With GGA-PBEsol, we obtain for Rh₂CoAl (112̄0) (P3m1, no. 156) (film thickness 6.7 Å) a computed band gap of 0.0 eV. With PBEsol+DMFT, we obtain for a (001) film of CrIr2 (about 8 Å thick ({0001} on the underlying hexagonal axes)) a largest lasting moment of a d shell in the paramagnet of 1.293 μB, a largest instantaneous moment of a d shell of 2.487 μB and a mass enhancement of the quasiparticles of 1.523. Calculations on NaFe₂BiO₆ (R3, no. 146) with r²SCAN yield a largest spin moment on one atom of 3.686 μB. Calculations on Pt_Y in YVO₄ (I4₁/amd, no. 141) (1 in every 6 substituted) with DD-RSH-CAM yield a computed widest gap near the Fermi level of 4.072 eV, a computed gap between filled and empty levels of 4.072 eV, a net spin moment of the cell of 1 μB and a largest spin moment on one atom of 0.571 μB. Measurements on undoped YVO4 (zircon, I41/amd) find a band gap of 3.8 eV (single crystal, optical absorption and reflectance). With mTASK, we obtain for HgAsP (112̄0) (R3m, no. 160) (film thickness 10.2 Å) an ionization potential of 4.6 eV. Calculations on a neutral Mg vacancy (site 2 of 4) in Mg8YZn4 (C2/m) (52-atom cell) with r²SCAN yield a mean outward shift of the defect site's first shell of neighbours of -0.021 Å and a largest shift of a host atom of 0.186 Å. With HSE, we obtain for the (100) surface of CaRhAsF (P4/nmm) (10.0 Å film) a computed band gap of 0.0 eV. With r2SCAN+rVV10, we obtain for a neutral H interstitial in LaPbSbO6 (P312) (27-atom cell, from the pure elements) (remark: doubtful: it includes the strain energy of another functional's geometry) a formation energy of 0.0 eV.